Calculations on delafossite copper(I) aluminate [R-3m, No. 166] with Slack's formula on r2SCAN's elastic constants yield a lattice thermal conductivity at 300 K by Slack's formula of 21.2 W/(m K). Experiment gives it a thermal conductivity of 3.5 W/(m K) (delafossite, 298 K, bulk material).
With Slack's formula on r2SCAN's elastic constants, we obtain for trigonal AlScCO [P3m1, No. 156] a lattice thermal conductivity at 300 K by Slack's formula of 86.1 W/(m K).
Calculations on marcasite FeS2 [Pnnm] with Slack's formula on r2SCAN+rVV10's elastic constants yield a lattice thermal conductivity at 300 K by Slack's formula of 91.8 W/(m K). In the lab, FeS2 (pyrite, Pa-3) shows a thermal conductivity of 37.9 W/(m K) (273 K).
With Slack's formula on r2SCAN's elastic constants, we obtain for cubic yttrium(III) oxide a lattice thermal conductivity at 300 K by Slack's formula of 3.5 W/(m K). Experiment gives it a thermal conductivity of 14 W/(m K) (293 K).
Calculations on rhombohedral LaKSe$_{2}$ [R-3m, No. 166] with Slack's formula on r2SCAN+rVV10's elastic constants yield a lattice thermal conductivity at 300 K by Slack's formula of 6.6 W/(m K).
With Slack's formula on r2SCAN's elastic constants, we obtain for rhombohedral RhBO$_{3}$ [R-3c, No. 167] a lattice thermal conductivity at 300 K by Slack's formula of 18.6 W/(m K).
Calculations on triclinic Sn$_{2}$GaTlSe$_{6}$ [P1, No. 1] with Slack's formula on r2SCAN+rVV10's elastic constants yield a lattice thermal conductivity at 300 K by Slack's formula of 0.6 W/(m K).
With Slack's formula on r2SCAN's elastic constants, we obtain for trigonal UCo$_{2}$O$_{6}$ [P-31m, No. 162] a lattice thermal conductivity at 300 K by Slack's formula of 8.8 W/(m K).
With Slack's formula on r2SCAN+rVV10's elastic constants, we obtain for rhombohedral GaInZn$_{3}$S$_{5}$ [R3m, No. 160] a lattice thermal conductivity at 300 K by Slack's formula of 1.9 W/(m K).
Calculations on XeIBr [P21/c] with Slack's formula on r2SCAN+rVV10's elastic constants yield a lattice thermal conductivity at 300 K by Slack's formula of 0.1 W/(m K).
Calculations on Zn2Pt3O8 [C2/m] with Slack's formula on r2SCAN's elastic constants yield a lattice thermal conductivity at 300 K by Slack's formula of 2.4 W/(m K).
Calculations on trigonal Pt$_{2}$PdS$_{6}$ [P3m1, No. 156] with Slack's formula on r2SCAN+rVV10's elastic constants yield a lattice thermal conductivity at 300 K by Slack's formula of 2.8 W/(m K).
With Slack's formula on r2SCAN+U's elastic constants, we obtain for NaCo2AuO4 [P-6m2] a lattice thermal conductivity at 300 K by Slack's formula of 10.2 W/(m K).
With Slack's formula on r2SCAN's elastic constants, we obtain for NaReO4 [I41/a] a lattice thermal conductivity at 300 K by Slack's formula of 1.0 W/(m K).
With Slack's formula on r2SCAN's elastic constants, we obtain for cubic Ni$_{3}$Zr$_{3}$Sb$_{4}$ [I-43d, No. 220] a lattice thermal conductivity at 300 K by Slack's formula of 6.4 W/(m K). Measurements on it find a thermal conductivity of 4.3 W/(m K) (polycrystal, 295 K, measured total thermal conductivity).
Calculations on FePS [P21/c] with Slack's formula on r2SCAN's elastic constants yield a lattice thermal conductivity at 300 K by Slack's formula of 59.8 W/(m K).
Calculations on rhombohedral ZnCaNF [R-3m, No. 166] with Slack's formula on r2SCAN's elastic constants yield a lattice thermal conductivity at 300 K by Slack's formula of 11.8 W/(m K).
Calculations on trigonal Cu$_{2}$BiYS$_{4}$ [P3m1, No. 156] with Slack's formula on r2SCAN's elastic constants yield a lattice thermal conductivity at 300 K by Slack's formula of 3.5 W/(m K).
Calculations on orthorhombic SnTiO$_{4}$ [Cmm2, No. 35] with Slack's formula on r2SCAN's elastic constants yield a lattice thermal conductivity at 300 K by Slack's formula of 23.8 W/(m K).
Calculations on trigonal ZnYPS [P3m1, No. 156] with Slack's formula on r2SCAN's elastic constants yield a lattice thermal conductivity at 300 K by Slack's formula of 13.6 W/(m K).
Calculations on cubic CaNaAs [F-43m, No. 216] with Slack's formula on r2SCAN's elastic constants yield a lattice thermal conductivity at 300 K by Slack's formula of 11.8 W/(m K).
Calculations on orthorhombic NiCs$_{2}$Sb$_{2}$ [Cmcm, No. 63] with Slack's formula on r2SCAN+rVV10's elastic constants yield a lattice thermal conductivity at 300 K by Slack's formula of 0.7 W/(m K).
Calculations on LaPaN2Se [Amm2] with Slack's formula on r2SCAN+rVV10's elastic constants yield a lattice thermal conductivity at 300 K by Slack's formula of 6.6 W/(m K).